Simulation summary

With PET-MAD-S 1.6 (machine-learned potential), we obtain for Pb3ZnS4 [R-3m] a mean atomic volume of 24 Å³/atom.
Calculations on wurtzite MgO [P63mc] (+0.8% uniaxial strain along [11-20]) with LDA yield a mean atomic volume of 12 Å³/atom. Measurements on unstrained MgO (Fm-3m) find a volume of 9.35 Å³/atom (300 K, diffraction).
With PET-OMat-S (machine-learned potential), we obtain for BaZrTe$_{3}$ [P6$_{3}$/mmc, hexagonal] a mean atomic volume of 35 Å³/atom.
Calculations on ordered WS$_{0.5}$Se$_{1.5}$ [P3m1, trigonal] with LDA yield a mean atomic volume of 19 Å³/atom.
Calculations on ordered ZnSe$_{0.5}$Te$_{0.5}$ [P3m1, trigonal] (+3% (0001) biaxial strain) with Stillinger-Weber (force field) yield a mean atomic volume of 27 Å³/atom.
With PBE, we obtain for HfZr$_{2}$TaN$_{4}$ [P3m1, trigonal] (-1% (0001) biaxial strain) a mean atomic volume of 11 Å³/atom.
Calculations on bcc metallic silver with PBE yield a mean atomic volume of 18 Å³/atom. As measured, Ag (Fm-3m) has a volume of 17.05 Å³/atom (293 K, diffraction).
Calculations on open-framework elemental silicon (Si24) with PBE yield a mean atomic volume of 22 Å³/atom. As measured, Si (Fd-3m) has a volume of 20.02 Å³/atom (298 K, diffraction).